DFT results

Task: estimate the PBEsol+D3(BJ) result for the (110) surface plane of InGaAlP$_3$ in Cmc2$_1$ (3.9 Å film).
Answer: electron affinity 3.4 eV

Task: estimate the HSE06 hybrid DFT result for Ga substituting for Zn (Ga$_{Zn}$) in ZnInAsSe in R3m (1 in 7) (remark: doubtful: it includes the strain energy of another functional's geometry).
Answer: substitution energy 1.4 eV

Task: estimate the r2SCAN meta-GGA result for SrNbNO2 in P4mm.
Answer: lattice constant a 3.934 Å and lattice constant c 4.537 Å

Task: estimate the r2SCAN meta-GGA result for a neutral Sn-on-Pb antisite (site 3 of 3) in Pb6SnS7 in Immm (28-atom cell).
Answer: theoretical widest gap near the Fermi level 0.349 eV and theoretical gap between filled and empty levels 0.349 eV

Q: What does r2SCAN meta-GGA give for the (010) surface plane of PtNi$_3$ in C2/m (3.9 Å film)?
A: The magnetic moment is 0.8 μB per atom.

Q: What does DFT-LDA give for Ru$_4$Al$_3$Ge$_3$ in Cmmm?
A: The density of states within about 0.4 eV of the Fermi level is 0.550 states/eV per atom.

Q: What does GGA-PBEsol give for a neutral Sn vacancy defect (Vac$_{Sn}$) (10-fold site) in Sr$_3$In$_8$Sn$_3$ in C2/m (28-atom cell, from the pure elements)?
A: The formation energy is 0.2 eV.

Task: estimate the PET-MAD-S 1.6+D3(BJ) (machine-learned potential) result for Ga$_8$P$_6$AsSb in Amm2.
Answer: shear modulus (Hill average) 45.25 GPa, Young's modulus (Hill average) 112.9 GPa, Poisson's ratio (Hill average) 0.247 and Vickers hardness (empirical estimate) 6.833 GPa

Q: What does HSE06 hybrid DFT give for the (101) surface of AgAl6 in I4/mmm (8.6 Å film) (remark: doubtful: it includes the strain energy of another functional's geometry)?
A: The surface energy is 1.0 J/m².

Task: estimate the PBEsol+D3 result for C substituting for P (C$_{P}$) (site 1 of 3) in Ga$_6$Al$_2$N$_5$P$_3$ in Pm (1 in 6) (remark: doubtful).
Answer: net spin moment of the cell 0.047 μB and largest spin moment on one atom 0.011 μB

Task: estimate the HSE06 hybrid DFT result for rhombohedral KZn4P3 in R-3m.
Answer: lattice constant a 4.046 Å, lattice constant c 34.43 Å, density 4.017 g/cm³, mean distance to the nearest neighbour 2.508 Å and shortest distance between two atoms 2.365 Å
Experiment gives it a = 4.045, c = 34.184 Å (200 K, diffraction).

Q: What does r2SCAN meta-GGA give for the (010) surface plane of Mn$_3$Ga$_2$Al in Cmmm (11.4 Å film)?
A: The surface energy is 1.2 J/m².